[LDA] Zn3PI3 in Pm: enthalpy of formation = -0.65 eV atom⁻¹
[LAK] MgZn4Se4Te in Imm2 (remark: doubtful: it includes the strain energy of another functional's geometry): enthalpy of formation = -0.93 eV atom⁻¹
[r2SCANh] Ti2N2O in C2/m: cell volume per atom = 10.8 Å3/atom
[PBEsol] MoRu2Ni2 intermetallic in I4mm, sheared by +4.5% between the [001] and [110] axes: lowest zone-center optical phonon frequency (negative if imaginary) = 110.8 cm⁻¹
[TASK] scandium indium nitride Sc2In3N5 in Imm2: hole eff. mass (directional harmonic avg.) = 0.725 mₑ
[PBEsol] chromium tantalum arsenide CrTaAs2 in P-3m1: density of states within about 0.4 eV of the Fermi energy = 0.653 states/eV per atom, G_VRH = 74.30 GPa, Young's modulus (Voigt–Reuss–Hill average) = 188.7 GPa, C11 = 190.1 GPa, C12 = 86.98 GPa, C13 = 120.4 GPa
[r2SCAN+D3(BJ)-ATM] lutetium indium niobium oxide LuInNb2O8 in Cm: cell volume per atom = 14.5 Å3/atom
[HSE06] SrFe2SiP in I4mm (remark: without LO-TO splitting): highest Γ-point phonon frequency = 448 cm⁻¹
[r²SCAN] sodium aluminum silicide NaAlSi in P-6m2: density of states within about 0.2 eV of the Fermi energy = 0.201 states/eV per atom, mean magnitude of the group velocity on the Fermi surface = 4.599 10⁵ m/s
[r²SCAN] cesium lithium tin oxide Cs2Li2SnO4 in C2/m: hole eff. mass (directional harmonic avg.) = 1.874 mₑ
[r²SCAN] MgCuAl in Imma, at 5 GPa: density of states within about 0.2 eV of the Fermi energy = 0.198 states/eV per atom
[r²SCAN] antiperovskite Mn3PtN in Pm-3m (remark: not the ground state): theoretical density = 9.873 g/cc, average distance from each atom to its closest neighbor = 2.153 Å, a = 3.977 Å, average of the 12 shortest interatomic distances from the Pt site = 2.812 Å; vs expt.: a = 3.972 Å (295 K)
[HSE06] HgZn3S3Se in R3m: lowest zone-center optical phonon frequency (negative if imaginary) = 31.10 cm⁻¹
[PBEsol+D3(BJ)] Sr3Ca5N4F4 in Cm (remark: doubtful: it includes the strain energy of another functional's geometry): enthalpy of formation = -2.15 eV atom⁻¹
[MACE-MPA-0 (machine-learned potential)] Nb2P3 in P-6m2: cell volume per atom = 16.4 Å3/atom
[r²SCAN] BaCaIn2AsP in C2/m, cell parameters taken from BaCaAg2AsP: lowest zone-center optical phonon frequency (negative if imaginary) = 16.26 cm⁻¹